Computed values

According to LDA, rock-salt VN (Fm-3m) has a formation energy from the elements of -1.5 eV/atom. Measurements on VN (Fm-3m) find a formation enthalpy of -218 kJ/mol (face centred cubic). According to PET-MAD-S 1.6+D3(BJ) (machine-learned potential), W4S5Se3 (Cm) (Cm ordered phase, 45% dissimilar pairs) has a formation energy from the elements of -0.9 eV/atom. At the PBE level, 1T-NiTe2 (P-3m1) (remark: doubtful: it includes the strain energy of another functional's geometry) shows a formation energy from the elements of -0.2 eV/atom. Experiment gives NiTe2 (P-3m1) a formation enthalpy of -21 kcal/mol (298 K). According to PBEsol, Sn3Si3C2Ge4 (Pmm2) has a formation energy from the elements of 0.4 eV/atom. At the PBE level, BaPbHf2O6 (P4/mmm) (remark: doubtful: it includes the strain energy of another functional's geometry) shows a formation energy from the elements of -2.8 eV/atom. At the PBEsol level, InGa2AlSb4 (Pmm2) shows a formation energy from the elements of -0.1 eV/atom. At the PBEsol level, CsCl-type RhAl shows a formation energy from the elements of -1.1 eV/atom. Experiment gives it a formation enthalpy of -212.7 kJ/mol (powder, direct synthesis calorimetry). According to PBE, Mn2CoCuGe2 (P-6m2) (remark: doubtful: it includes the strain energy of another functional's geometry) has a formation energy from the elements of 0.0 eV/atom.